DFT results

crystal; symmetry; method; remark; volume [A^3/atom]; measured
α-tin monosulfide; #62; SCAN; -; 25.2; volume 24.31 Å³/atom (diffraction)
kagome-staircase nickel orthovanadate; -; HSE06+D3; D3 may have made this false; 10.4; volume 10.70 Å³/atom (299 K, diffraction)
magnesium chromite; #227; PBE0; -; 10.3; volume 10.33 Å³/atom (diffraction)
ceria (CeO₂); #225; PBE; -; 13.6; volume 13.18 Å³/atom (298 K, diffraction)
Cs₂HgSe₂; #55; r2SCAN+rVV10; -; 40.0; volume 39.83 Å³/atom (100 K, diffraction)
hausmannite (manganese(II,III) oxide); -; r2SCAN+U; -; 11.3; volume 11.21 Å³/atom (diffraction)
stephanite (Ag₅SbS₄); -; r2SCAN-L; -; 21.5; volume 20.80 Å³/atom (diffraction)
cadmium chloride; #166; optB86b-vdW; -; 24.9; volume 24.94 Å³/atom (diffraction)